Simulation summary

cubic Rb2Se
functional: DFT-PBE
volume: 44.4 Å³ per atom
observed: volume 42.97 Å³/atom (diffraction)

L10 IrNb
functional: DFT-r2SCAN
density of states within about 0.2 eV of the Fermi level: 0.745 states/eV per atom
mean Fermi velocity: 6.646 10⁵ m/s

hexagonal CuAl [P-6m2, hexagonal]
functional: DFT (LDA)
density of states within about 0.2 eV of the Fermi level: 0.234 states/eV per atom
mean Fermi velocity: 8.483 10⁵ m/s
Drude plasma energy (mean over directions): 6.325 eV
Drude plasma energy (in the basal plane): 6.296 eV
Drude plasma energy (along c): 6.383 eV
resistivity times mean free path, ρλ (mean over directions): 12.44 10⁻¹⁶ Ω m²

HfSiC2 [R3m]
functional: DFT-PBE
volume: 13.2 Å³ per atom

tetragonal HfTiCP [P4/mmm, tetragonal]
functional: SevenNet-0 (machine-learned potential)
volume: 14.6 Å³ per atom

trigonal AlIn3N4 [P3m1, trigonal]
functional: DFT-PBEsol
density: 6.243 g/cm³
mean distance to the nearest neighbour: 2.051 Å
lattice constant a: 3.425 Å
lattice constant c: 11.19 Å
mean distance from the In site to its 4 nearest neighbours: 2.134 Å

wurtzite CdSe
functional: AM05
calculated band gap: 0.61 eV
observed: band gap 1.7 eV (300 K)

trigonal AlSrGeH [P3m1, trigonal]
functional: revPBE
energy of formation: -0.55 eV per atom

rock-salt SrO [Fm-3m, cubic], +2.25% equibiaxial strain in (001), other strain components zero
functional: GW (G₀W₀@PBE)
calculated band gap: 4.84 eV
observed: unstrained SrO (rocksalt, Fm-3m): band gap 6.1 eV (powder, O K-edge XES and XAS)

t-ZrO2, +3% [110] uniaxial strain
functional: HSE06@PBE
calculated smallest direct gap: 5.916 eV
observed: ZrO2 (tetragonal, P42/nmc): smallest direct gap 5.87 eV (film, nanostructure, 5 nm layers in Al2O3 nanolaminate, Al2O3 absorption subtracted, optical transmission and reflection)

trigonal AlBPSb [P3m1, trigonal], +2.4% [0001] uniaxial strain
functional: GW (G₀W₀@PBE)
calculated band gap: 1.05 eV

brucite MgH2O2, biaxially strained by +2% in the (0001) plane
functional: HSE06@PBE
calculated band gap: 6.19 eV

rutile MgF2 [P42/mnm]
functional: DFT-PBEsol
remark: without LO-TO splitting
top optical phonon: 500 cm⁻¹
observed: highest zone-centre phonon 515 cm⁻¹ (polarized Raman scattering at room temperature)

ZnSe, at a pressure of 0.5 GPa
functional: HSE06@PBE
calculated smallest direct gap: 2.406 eV
observed: ZnSe (F-43m) at ambient pressure: band gap 2.67 eV (300 K, direct)

Ir, biaxially strained by -1.5% in the (001) plane
functional: DFT-PBEsol
resistivity times mean free path, ρλ (in the basal plane): 3.711 10⁻¹⁶ Ω m²
resistivity times mean free path, ρλ (along c): 3.425 10⁻¹⁶ Ω m²
energy relative to the unstrained cell: 14.80 meV/atom
mean in-plane stress, positive in tension: -11.50 GPa

cubic AuCs [Pm-3m, cubic], biaxially strained by +1.6% in the (110) plane
functional: DFT-PBEsol
shear modulus (Hill average): 7.78 GPa
Young's modulus (Hill average): 19.57 GPa
energy relative to the unstrained cell: 1.465 meV/atom
mean in-plane stress, positive in tension: 0.412 GPa
Poisson's ratio (Hill average): 0.258